| Formula | Symmetry | Functional | Remark | Result | observed |
|---|---|---|---|---|---|
| TaVMn intermetallic | #38 | r2SCAN | - | max. atomic moment 2.45 Bohr magnetons; saturation magnetic polarisation Js 0.00 T; abs(P(EF)) 0.0 %; lowest energy among non-FM spin configurations, referenced to FM -24 meV per magnetic atom | - |
| Na₂NiN (sodium nickel nitride) | #13 | r2SCAN | - | max. atomic moment 0.48 Bohr magnetons; saturation magnetic polarisation Js 0.00 T; lowest energy among non-FM spin configurations, referenced to FM -3 meV per magnetic atom | - |
| NaNiO₂ (sodium nickel oxide) | #14 | r²SCAN+U | the magnetic order is undecided | max. atomic moment 1.01 Bohr magnetons; saturation magnetic polarisation Js 0.00 T; lowest energy among non-FM spin configurations, referenced to FM -1 meV per magnetic atom | NaNiO2 (monoclinic Jahn-Teller distorted layered structure, C2/m): ordered moment = 1 μB (powder, for Ni, neutron diffraction) |
| Li₂CoO₃ (lithium cobalt oxide) | #15 | r²SCAN+U | - | max. atomic moment 0.95 Bohr magnetons; saturation magnetic polarisation Js 0.00 T; lowest energy among non-FM spin configurations, referenced to FM -6 meV per magnetic atom | - |
| CoCrVO₇ (cobalt chromium vanadium oxide) | #2 | r²SCAN+U | - | max. atomic moment 2.83 Bohr magnetons; saturation magnetic polarisation Js 0.00 T; lowest energy among non-FM spin configurations, referenced to FM -2 meV per magnetic atom | - |
| NaCaVF₅ (sodium calcium vanadium fluoride) | #26 | r²SCAN+U | - | max. atomic moment 2.29 Bohr magnetons; saturation magnetic polarisation Js 0.00 T; lowest energy among non-FM spin configurations, referenced to FM -1 meV per magnetic atom | - |
| CaMnIrO6 | Fdd2 | r2SCAN | - | max. atomic moment 2.43 Bohr magnetons; saturation magnetic polarisation Js 0.00 T | - |
| MnCrO4 | P-421m | r²SCAN+U | - | max. atomic moment 2.56 Bohr magnetons; saturation magnetic polarisation Js 0.00 T; abs(P(EF)) 0.0 %; lowest energy among non-FM spin configurations, referenced to FM -5.8 meV per magnetic atom | Mn0.5Cr0.5O2 (alloy, orthorhombically distorted rutile, CaCl2 type, Pnnm): saturation moment per atom = 0.107 μB |